First-principles data

compound, space group, case, method, remark, result, observed
Ca3SSe2, P-3m1, at 2 GPa, DD-RSH-CAM, -, calculated band gap 3.5 eV, -
Mn2As3P5, P1, -, HSE, -, hole mass (harmonic mean over directions) 1.352 m_e; energy of mixing from MnP4 and MnAs4 in the P-1 structure 58.80 meV/atom, -
AGSe, P-4m2, -, PET-OMAD-S (machine-learned potential), -, mean lattice thermal conductivity at 300 K 1.867 W/(m K); lattice thermal conductivity across the c axis at 300 K 2.022 W/(m K); lattice thermal conductivity along the c axis at 300 K 1.557 W/(m K); mean lattice thermal conductivity at 300 K with a single isotope of each element 1.876 W/(m K), "AgGaSe2 (I-42d): thermal conductivity 1.1 W/(m K) (single crystal, in the basal plane), thermal conductivity 1 W/(m K) (single crystal, along c); AgGaSe2 (I-42d): thermal conductivity 1.1 W/(m K) (295 K, earlier value)"
TiZr2S3Se3, P3m1, on the lattice of HfZr2S3Se3, HSE06+D3(BJ), -, calculated smallest direct gap 0.924 eV, -
HfAu2, I4/mmm, -, HSE, -, density of states within about 0.2 eV of the Fermi level 0.360 states/eV per atom; mean Fermi velocity 3.242 10⁵ m/s, -
LaYPdCu, Amm2, -, GGA-PBEsol, -, bulk modulus 72 GPa, -
Li2CdSnBr6, R3, under biaxial strain of +1.5% in the (10-10) plane, MACE-MPA-0 (machine-learned potential), -, "energy relative to the unstrained cell 1.399 meV/atom; mean in-plane stress, positive in tension 0.507 GPa", -
B2NP, R3m, -, PET-OMat-S (machine-learned potential), -, shear modulus (Hill average) 172.8 GPa; Young's modulus (Hill average) 409.0 GPa; elastic constant C11 405.0 GPa; elastic constant C12 107.4 GPa; elastic constant C13 84.10 GPa; elastic constant C33 595.9 GPa, -
Al3B2P4Sb, R3m, on the lattice of Al3B2As4Sb, r²SCAN, -, lowest optical phonon at the zone centre (negative if imaginary) 56.83 cm⁻¹, -
MgNb2Ir3, P4/mmm, -, AM05, -, volume 15 Å³ per atom, -
Y2ZnGeO6, R-3, -, LDA, -, hole mass (harmonic mean over directions) 1.595 m_e, -
η-AuSn4, Ccce, -, MACE-MPA-0 (machine-learned potential), -, volume 26 Å³ per atom, AuSn4 (Aea2): volume 24.84 Å³/atom (diffraction)
aluminium niobate, Cmmm, -, GGA-PBEsol, -, lowest optical phonon at the zone centre (negative if imaginary) -46.79 cm⁻¹; mean electronic relative permittivity 5.166; long-wavelength refractive index (mean over directions) 2.273, -
RbTaSBr4, C2, -, HSE06+D3, doubtful: it relaxed to a cell whose proportions differ from the given one's by over 8%, volume 34 Å³ per atom, -
Cu2CdSiS2Te2, C2, -, GGA-PBEsol, -, bulk modulus 69 GPa, -
Y2ZrInN, P4/mmm, -, r²SCAN, -, formation energy -1.1 eV per atom, -